Computed values

G0W0 with spin-orbit coupling predicts that Ba4Hf3O10 in I4/mmm, No. 139 has a calculated E_gap of 5.71 eV.
HSE06+D3 predicts that neodymium oxyselenide in P-3m1, No. 164 (remark: 4f levels left out) has a calculated E_gap of 3.15 eV.
DFT (r2SCAN) gives Y3Cu2Al7 in R-3m, No. 166 a calculated E_gap of 0.00 eV.
hybrid DFT (HSE06) predicts that Rb2AgTaS4 in Fddd, No. 70 has a calculated E_gap of 3.50 eV.
hybrid DFT (HSE06) gives kesterite-type Ag2ZnGeS4 a calculated E_gap of 2.17 eV. As measured, Ag2ZnGeS4 (phase not stated) has a band gap of 2.5 eV (powder).
DD-RSH-CAM with spin-orbit coupling gives gallium sesquitelluride in Cc, No. 9 a calculated E_gap of 1.34 eV. In the lab, Ga2Te3 (sphalerite type, F-43m) shows a band gap of 1.1 eV.
an optimally tuned hybrid with spin-orbit coupling gives Zn2(BO3)(OH) in P21, No. 4 a calculated E_gap of 6.82 eV. Experiment gives it a band gap of 5.33 eV (powder, 295 K, diffuse reflectance).
DFT (r2SCAN) predicts that Ba5Ta4O15 in P-3m1, No. 164 has a calculated E_gap of 3.62 eV. Experiment gives Ba5Ta4O15 (P-3m1) a band gap of 4.06 eV (undoped).
DFT (PBEsol) predicts that zinc-blende iron mononitride in F-43m, No. 216 has a calculated E_gap of 0.00 eV.
r²SCAN+rVV10 gives InZr4Se8 in R-3m, No. 166 a calculated E_gap of 0.00 eV.
r²SCAN+rVV10 gives BaPdS2 in Cmcm, No. 63 a calculated E_gap of 0.32 eV.
evGW0 gives cadmium diarsenide in I4122, No. 98 a calculated E_gap of 0.96 eV. In the lab, it shows a band gap of 1.0 eV (298 K).
hybrid DFT (HSE06) predicts that Mg2Ge3O8 in P63mc has a calculated E_gap of 4.79 eV.
DFT (r2SCAN) predicts that TaAu3 in I4/mmm, No. 139 has a calculated E_gap of 0.00 eV.
hybrid DFT (HSE06) predicts that calcium tellurate in Pbcn, No. 60 has a calculated E_gap of 4.41 eV.
hybrid DFT (HSE06) gives K2GeAs2 in Ibam a calculated E_gap of 1.59 eV.
DD-r²SCANH with spin-orbit coupling predicts that sodium orthotellurate in R-3, No. 148 has a calculated E_gap of 5.70 eV.
DD-r²SCANH with spin-orbit coupling gives SrMo5O8 in P21/c, No. 14 a calculated E_gap of 0.58 eV.
hybrid DFT (HSE06) predicts that Tm2O2(CN2) in P-3m1 (remark: 4f levels left out) has a calculated E_gap of 5.29 eV.
r²SCAN0 gives CdAl4O7 in C2/c, No. 15 a calculated E_gap of 6.15 eV.
hybrid DFT (HSE06) gives LaSeI in R-3m, No. 166 a calculated E_gap of 3.34 eV.
hybrid DFT (HSE06) predicts that Ca5Zr3F22 in P21212, No. 18 has a calculated E_gap of 7.78 eV.
hybrid DFT (HSE06) predicts that SrSn3O4 in P-62c, No. 190 has a calculated E_gap of 2.35 eV.
r²SCAN+U gives Mn3Ga2O8 in C2/m, No. 12 a calculated E_gap of 1.65 eV.